CaHgBr2 (space group R-3m)
functional: PBEsol
remark: without LO-TO splitting
top optical phonon: 242 cm⁻¹

WTa4 (space group R-3m)
functional: HSE06
energy of formation: -0.05 eV per atom

germanium ditelluride (space group Fdd2), -1.5% isotropic strain within the (001) plane
functional: PET-OMat-S+D3(BJ) (machine-learned potential)
volume: 34.3 Å³ per atom

Co2VNbSb2 (space group P-4m2)
functional: PBEsol
volume: 16.6 Å³ per atom

distrontium copper trioxide (space group Immm), +1.2% isotropic strain within the (001) plane
functional: LDA
density of states within about 0.2 eV of the Fermi level: 0.117 states/eV per atom

ordered Sc0.5In0.5N (space group P3m1), P = 8 GPa
functional: PBEsol
calculated band gap: 1.48 eV

Zn2AsBr (space group I-42d)
functional: r²SCAN+D3(BJ)
mean electron mass: 0.14 electron masses

Ta2Ru (space group P4/mmm)
functional: PBEsol
resistivity from phonons at 300 K (in the basal plane): 45.39 μΩ cm
resistivity from phonons at 300 K (along c): 79.22 μΩ cm
electron-phonon coupling constant λ: 0.782
electrons' mean free path at 300 K: 3.084 nm

CdGeN2 (space group I-42d)
functional: PBEsol+D3(BJ)
calculated smallest direct gap: 0.855 eV

Cu3SbSe4 (space group I-42m)
functional: PBEsol
lowest optical phonon at the zone centre (negative if imaginary): 58.65 cm⁻¹
mean lattice thermal conductivity at 300 K: 4.934 W/(m K)
lattice thermal conductivity across the c axis at 300 K: 5.162 W/(m K)
lattice thermal conductivity along the c axis at 300 K: 4.479 W/(m K)
mean lattice thermal conductivity at 300 K with a single isotope of each element: 4.983 W/(m K)
measured: thermal conductivity 3 W/(m K), thermal conductivity 2.91 W/(m K) (polycrystal, 300 K)

LuMg3 (space group Fm-3m)
functional: LDA+U
remark: without LO-TO splitting
top optical phonon: 248 cm⁻¹

ZrCs2Br5I (space group I4mm)
functional: HSE06
calculated band gap: 3.42 eV

GaYCu2Se4 (space group I-42m)
functional: r2SCAN
lowest optical phonon at the zone centre (negative if imaginary): 42.34 cm⁻¹

RuLiO3 (space group P2_1/m)
functional: PBEsol+DMFT
largest lasting moment of a d shell in the paramagnet: 0.622 μB
largest instantaneous moment of a d shell: 1.767 μB
mass enhancement of the quasiparticles: 1.662

Cs5F4Cl (space group C2/m)
functional: PBEsol
volume: 29.1 Å³ per atom

GdAgO (space group P4/nmm)
functional: SOGGA
net moment: 2.33 μB per atom

W3VCN3 (space group Pmm2)
functional: r2SCAN
density of states within about 0.2 eV of the Fermi level: 0.413 states/eV per atom

HfSeH2 (space group R-3m), (0001) plane strained biaxially by -3%, remaining dimensions unchanged
functional: rVV10
lowest optical phonon at the zone centre (negative if imaginary): 47.96 cm⁻¹

Cu2Y2Zn2As3P (space group Cm), -1% isotropic strain within the (001) plane
functional: r2SCAN
remark: without LO-TO splitting
top optical phonon: 289 cm⁻¹

Cd4S2SeTe (space group I-42m)
functional: Stillinger-Weber (force field)
lowest optical phonon at the zone centre (negative if imaginary): 103.6 cm⁻¹

GaB2P3 (space group P3m1)
functional: HSE06
remark: doubtful: it includes the strain energy of another functional's geometry
energy of formation: -0.24 eV per atom

Al2Ga3P2Sb3 (space group R3m)
functional: DD-RSH-CAM
calculated smallest direct gap: 0.708 eV

CaCdCu4O6 (space group Pmm2)
functional: BEEF-vdW
volume: 12.9 Å³ per atom

FeAl2 (space group Fddd)
functional: SevenNet-0 (machine-learned potential)
volume: 12.9 Å³ per atom